DFT results

## PbCdSeTe (R3m)
PET-OMat-S (machine-learned potential) results
lowest zone-centre optic mode frequency (negative when imaginary): 43.76 cm^-1

## Ba2SrZr3O9 (P4/mmm, no. 123)
SevenNet-l3i5+D3(BJ) (machine-learned potential) results
lowest zone-centre optic mode frequency (negative when imaginary): -46.90 cm^-1

## Fe3Co2Pd (P-3m1, no. 164)
SevenNet-0 (machine-learned potential) results
lowest zone-centre optic mode frequency (negative when imaginary): 70.41 cm^-1

## In3PAs2 (I-4m2, no. 119)
GFN1-xTB (tight binding) results
lowest zone-centre optic mode frequency (negative when imaginary): 23.70 cm^-1

## ScAlO3 (R32)
DFT-r2SCAN results
lowest zone-centre optic mode frequency (negative when imaginary): 212.1 cm^-1

## cubic Ag2O
DFT-PBE results
lowest zone-centre optic mode frequency (negative when imaginary): 44.74 cm^-1

## WC-type NbN (P-6m2), +1.2% shear strain between [1-100] and [11-20]
DFT-PBEsol results
lowest zone-centre optic mode frequency (negative when imaginary): 523.7 cm^-1

## K2BrI (P4/mmm, no. 123)
BLYP results
lowest zone-centre optic mode frequency (negative when imaginary): 34.72 cm^-1

## Na2ZnSe2 (Ibam)
DFT-PBEsol results
lowest zone-centre optic mode frequency (negative when imaginary): 74.84 cm^-1
ε∞ (isotropic average): 5.183
static refractive index n(0) averaged over directions: 2.277

## NaAgHgTe2 (P-4m2, no. 115)
PET-OMAD-S (machine-learned potential) results
lowest zone-centre optic mode frequency (negative when imaginary): 31.71 cm^-1

## Li3Sb (P4/mmm)
PET-OMat-S (machine-learned potential) results
lowest zone-centre optic mode frequency (negative when imaginary): 207.2 cm^-1

## MoReB2 (I4_1md, no. 109)
MACE-MPA-0 (machine-learned potential) results
lowest zone-centre optic mode frequency (negative when imaginary): 90.10 cm^-1

## GeS, 2D sheet
DFT (LDA) results
lowest zone-centre optic mode frequency (negative when imaginary): 77.35 cm^-1

## Y6GaAlC2 (P4/mmm, no. 123)
PET-OMat-S (machine-learned potential) results
lowest zone-centre optic mode frequency (negative when imaginary): 75.87 cm^-1

## Cu2InGaO4 (P-3m1), +1.2% biaxial strain in the (0001) plane
DFT-PBE results
lowest zone-centre optic mode frequency (negative when imaginary): 43.38 cm^-1

## hcp Hf (P63/mmc), +1.5% biaxial strain in the (10-10) plane, other dimensions held
DFT-PBEsol results
lowest zone-centre optic mode frequency (negative when imaginary): 77.56 cm^-1

## MgZnSi2O6 (Cm, no. 8)
MACE-MPA-0 (machine-learned potential) results
lowest zone-centre optic mode frequency (negative when imaginary): 103.5 cm^-1

## Ta3WC2N2 (Cm, no. 8)
PET-OMAD-S (machine-learned potential) results
lowest zone-centre optic mode frequency (negative when imaginary): 141.8 cm^-1

## MgGeN2 (P3m1, no. 156)
MACE-MPA-0 (machine-learned potential) results
lowest zone-centre optic mode frequency (negative when imaginary): 151.0 cm^-1

## Ag6ZnSn (Pmm2, no. 25)
DFT-PBEsol results
lowest zone-centre optic mode frequency (negative when imaginary): 65.94 cm^-1

## Cd5BeS3Se3 (P3m1)
DFT-PBEsol results
lowest zone-centre optic mode frequency (negative when imaginary): 23.39 cm^-1

## Mo2AgTe4 (Fd-3m, no. 227)
PET-OMat-S (machine-learned potential) results
lowest zone-centre optic mode frequency (negative when imaginary): 12.65 cm^-1

## wurtzite BeSe
revPBE+D3(BJ) results
lowest zone-centre optic mode frequency (negative when imaginary): 95.16 cm^-1
ε∞ (isotropic average): 6.051
static refractive index n(0) averaged over directions: 2.460
Δn (ne − no): 0.031
observed: BeSe (F-43m): electronic permittivity = 6.1

## Zn4SeS3 (P-43m, no. 215), under an applied pressure of 10 GPa
DFT-PBEsol results
lowest zone-centre optic mode frequency (negative when imaginary): 60.59 cm^-1
ε∞ (isotropic average): 6.346
static refractive index n(0) averaged over directions: 2.519
Δn (ne − no): 0.000

## Zn6SSe5 (P3m1)
Stillinger-Weber (force field) results
lowest zone-centre optic mode frequency (negative when imaginary): 39.12 cm^-1

## cubic BaTiO3 (Pm-3m), -0.5% uniaxial strain along [110]
DFT-PBEsol results
lowest zone-centre optic mode frequency (negative when imaginary): -193.1 cm^-1
ε∞ (isotropic average): 6.723
static refractive index n(0) averaged over directions: 2.593
observed: unstrained BaTiO3 (P4mm): electronic permittivity = 5.8 (from n squared); unstrained BaTiO3 (cubic perovskite, Pm-3m): refractive index = 2.4 (single crystal)

## polar orthorhombic HfO2 (Pca2_1, no. 29), +3% (001) biaxial strain
DFT-PBEsol results
lowest zone-centre optic mode frequency (negative when imaginary): 103.6 cm^-1
ε∞ (isotropic average): 5.067
static refractive index n(0) averaged over directions: 2.251
observed: unstrained HfO2 (phase not stated): electronic permittivity = 4 (refractive index squared), refractive index = 1.95 (infrared)

## fluorite CaF2, shear strain of +6.75% between the [001] and [110] directions
DFT-PBEsol results
lowest zone-centre optic mode frequency (negative when imaginary): 218.0 cm^-1
ε∞ (isotropic average): 2.317
static refractive index n(0) averaged over directions: 1.522
observed: unstrained CaF2 (Fm-3m): electronic permittivity = 2.05; unstrained CaF2 (fluorite, Fm-3m): refractive index = 1.434 (visible light)

## Cu3Al (P4/mmm, no. 123), -4.5% uniaxial strain parallel to [001]
PET-OMat-S (machine-learned potential) results
lowest zone-centre optic mode frequency (negative when imaginary): 138.4 cm^-1

## 1T-TiSe2, under an applied pressure of 4.5 GPa
GFN1-xTB (tight binding) results
remark: doubtful: it relaxed to a cell whose proportions differ from the given one's by over 8%
lowest zone-centre optic mode frequency (negative when imaginary): 136.3 cm^-1

## ScInN2 (R-3m, no. 166), under an applied pressure of 4 GPa
DFT-PBE results
lowest zone-centre optic mode frequency (negative when imaginary): 133.0 cm^-1
ε∞ (isotropic average): 9.086
static refractive index n(0) averaged over directions: 3.014
Δn (ne − no): -0.074

## alpha-CuAlCl4
DFT-PBEsol results
lowest zone-centre optic mode frequency (negative when imaginary): 52.76 cm^-1
ε∞ (isotropic average): 3.170
static refractive index n(0) averaged over directions: 1.780
Δn (ne − no): 0.045